First-principles data

La2Pt4Sn3Sb (P-4m2); r²SCAN; volume per atom 22.9 A^3/atom
cubic Y12Cu6Bi (Im-3); r²SCAN; volume per atom 25.8 A^3/atom
Mg8ZnIn5 (I-4); r²SCAN; volume per atom 23.1 A^3/atom
tetragonal LaMgIn2 (P4/mmm); r²SCAN; volume per atom 26.8 A^3/atom
orthorhombic praseodymium cuprate (Pr2CuO4) (Cmce); r²SCAN; volume per atom 13.3 A^3/atom [experiment: Pr2CuO4 (I4/mmm): volume = 13.69 Å³/atom (diffraction)]
NiNb4Se8 (P63/mmc); r²SCAN; volume per atom 20.4 A^3/atom
tetragonal Cu2Au4Ga (I4/mmm); r²SCAN; volume per atom 16.5 A^3/atom
monoclinic Sc3Zr2Fe2 (C2/m); r²SCAN; volume per atom 20.1 A^3/atom
orthorhombic Eu(OH)At (Pnma); r²SCAN; volume per atom 22.9 A^3/atom
orthorhombic SrAu5Sn2 (Immm); r²SCAN; volume per atom 22.8 A^3/atom
trigonal KLaMo2O8 (P-3m1); r²SCAN; volume per atom 20.1 A^3/atom
Sc6CuC4 (Cmcm); r²SCAN; volume per atom 15.0 A^3/atom
cubic RuRhZnSb (F-43m); r²SCAN; volume per atom 15.0 A^3/atom
monoclinic Ba2Sr3Ge4 (P21/c); r²SCAN; volume per atom 33.1 A^3/atom
Ti5MnFe4 (P4/mmm); r²SCAN; volume per atom 12.8 A^3/atom
K2Li3I5 (C2/m); r2SCAN+rVV10; volume per atom 33.6 A^3/atom
Cu3PO4 (I-42m); r²SCAN; volume per atom 11.2 A^3/atom
hexagonal Y2Mg3Cu (P63/mmc); r²SCAN; volume per atom 23.3 A^3/atom
C6H18Cl4P2Re (P21/c); r2SCAN+rVV10; volume per atom 11.4 A^3/atom [experiment: volume = 11.84 Å³/atom (213 K, diffraction)]
rhombohedral Rb3Pu3VS8 (R-3m); r2SCAN+rVV10; volume per atom 28.1 A^3/atom
trigonal KCuOsBr6 (P312); r2SCAN+rVV10; volume per atom 29.8 A^3/atom
hexagonal Mn3Ni (P63/mmc); r²SCAN; volume per atom 13.0 A^3/atom
trigonal TlEu2S3 (P-3m1); r2SCAN+rVV10; volume per atom 26.5 A^3/atom
monoclinic ScOF (P21/c); r²SCAN; volume per atom 11.4 A^3/atom [experiment: volume = 11.46 Å³/atom (diffraction)]
cubic K2SrNi(NO2)6 (Fm-3); r2SCAN+U; volume per atom 13.1 A^3/atom [experiment: volume = 13.18 Å³/atom (diffraction)]
monoclinic K2CeUN4 (P2/m); r²SCAN; volume per atom 17.5 A^3/atom
monoclinic Sr3Rh2Ga4 (C2/m); r²SCAN; volume per atom 23.7 A^3/atom
tetragonal MnPd6Ge (P4/mmm); r²SCAN; volume per atom 14.8 A^3/atom
triclinic TiTaSbO6 (P-1); r²SCAN; volume per atom 12.3 A^3/atom
orthorhombic SrIr2In5 (Immm); r²SCAN; volume per atom 23.4 A^3/atom
tetragonal Cu2AuAlS4 (I-42m); r²SCAN; volume per atom 19.0 A^3/atom
monoclinic CsZnInI4 (P21/m); r2SCAN+rVV10; volume per atom 41.0 A^3/atom